First-principles data

Q: What does r2SCAN+rVV10 give for the thallium bismuth mercury sulfide TlBiHg4S4 [F-43m]?
A: The atomic volume is 37.8 A^3/atom.

Task: estimate the r²SCAN result for Cu3SiO5 [Pc].
Answer: atomic volume 11.7 A^3/atom

Q: What does r2SCAN+rVV10 give for MnZn2Ga2P4 [Cm]?
A: The atomic volume is 18.3 A^3/atom.

Q: What does r2SCAN+rVV10 give for Sr4Ca2PbSnO2 [Cmmm]?
A: The atomic volume is 25.5 A^3/atom.

Task: estimate the r²SCAN result for the strontium tungsten phosphide Sr3WP4 [P63].
Answer: atomic volume 30.9 A^3/atom

Q: What does r2SCAN+rVV10 give for UReO6 [P4/mmm]?
A: The atomic volume is 15.5 A^3/atom.

Task: estimate the r²SCAN result for GeV2O7 [R-3c].
Answer: atomic volume 15.3 A^3/atom

Task: estimate the r2SCAN+rVV10 result for PtC [P21/m].
Answer: atomic volume 12.1 A^3/atom

Task: estimate the r²SCAN result for NbVC2 [R-3m].
Answer: atomic volume 10.1 A^3/atom

Experiment gives AgI (P6mm) a volume of 34.45 Å³/atom (diffraction).
Q: What does r²SCAN give for the silver iodide AgI [Fm-3m]?
A: The atomic volume is 28.8 A^3/atom.

Task: estimate the r2SCAN+U+rVV10 result for the barium dysprosium iron oxide BaDyFe4O7 [P1].
Answer: atomic volume 13.7 A^3/atom

Q: What does r2SCAN+U give for NiPd2O3 [P1]?
A: The atomic volume is 11.6 A^3/atom.

Q: What does r2SCAN+rVV10 give for Sc2Te2Se [Cmc21]?
A: The atomic volume is 27.9 A^3/atom.

Q: What does r2SCAN+rVV10 give for LiMoAsS [R3m]?
A: The atomic volume is 16.0 A^3/atom.

Task: estimate the r²SCAN result for the gallium boride Ga2B3 [C2/m].
Answer: atomic volume 11.8 A^3/atom

Q: What does r²SCAN give for intermetallic Nb5Sn3 [I4/mcm]?
A: The atomic volume is 19.3 A^3/atom.